Computed values

HSE06 gives NaICl6 (R-3, rhombohedral) (remark: without LO-TO splitting) a highest zone-center phonon of 298 cm⁻¹.
As measured, unstrained PdSe2 (orthorhombic puckered pentagonal layered, Pbca) has a highest zone-centre phonon of 271.5 cm⁻¹ (300 K, Raman). rVV10 gives PdSe2 (P2_1/c, monoclinic) ((001) in-plane biaxial strain of -2%) (remark: without LO-TO splitting) a highest zone-center phonon of 233 cm⁻¹.
PBEsol gives Ga4P3As (P3m1, trigonal) ((11-20) in-plane biaxial strain of +1%) (remark: without LO-TO splitting) a highest zone-center phonon of 366 cm⁻¹.
PET-OMAD-S (machine-learned potential) predicts that Ca2SbBr (R-3m, rhombohedral) (remark: without LO-TO splitting) has a highest zone-center phonon of 203 cm⁻¹.
r²SCAN gives CaCd3O4 (Pm-3m, cubic) (remark: without LO-TO splitting) a highest zone-center phonon of 402 cm⁻¹.
PBEsol predicts that Si5C3 (R3m, rhombohedral) (+2% uniaxial deformation along [0001], cell otherwise fixed) (remark: without LO-TO splitting) has a highest zone-center phonon of 832 cm⁻¹.
AM05 predicts that hcp Ti ((10-10) in-plane biaxial strain of -2.4%) (remark: without LO-TO splitting) has a highest zone-center phonon of 228 cm⁻¹.
PET-OMAD-S (machine-learned potential) gives cristobalite-like BPO4 (P = 4 GPa) (remark: without LO-TO splitting) a highest zone-center phonon of 1081 cm⁻¹.